DFT results

When HfSn3O8 (Pm) (on the lattice of HfTi3O8) is calculated with PBE0, the calculated smallest direct gap is 4.762 eV.
As measured, ZrO2 (tetragonal, P42/nmc) has a smallest direct gap of 5.87 eV (film, nanostructure, 5 nm layers in Al2O3 nanolaminate, Al2O3 absorption subtracted, optical transmission and reflection). We ran r²SCAN on t-zirconium(IV) oxide (uniaxial strain ∥ [001]: +2%, transverse dimensions constant) and found that its calculated smallest direct gap is 4.811 eV.
When Cd4P6ICl (#5) is calculated with HSE06, the calculated smallest direct gap is 2.287 eV.
As measured, LaScO3 (Pnma) has a band gap of 6.0 eV (onset of optical conductivity). We ran GW (G0W0@PBE) on LaScO3 (P3m1) and found that its calculated smallest direct gap is 5.495 eV.
When AuInCl4 (R-3m) is calculated with PBE+D3, the calculated smallest direct gap is 1.643 eV.
When unstrained Si3N4 (P31c) is measured, the optical gap is 5.6 eV (powder, diffuse reflectance edge). We ran HSE06@PBE on α-Si3N4 (P31c) (-1.6% uniaxial strain along [11-20]) and found that its calculated smallest direct gap is 6.224 eV.
When half-Heusler TiCoSb (F-43m) (-2% biaxial strain in the (111) plane) is calculated with GW (G0W0@PBEsol), the calculated smallest direct gap is 2.118 eV.
When zirconium orthogermanate (ZrGeO4) (#115) is calculated with HSE06@PBE, the calculated smallest direct gap is 2.536 eV.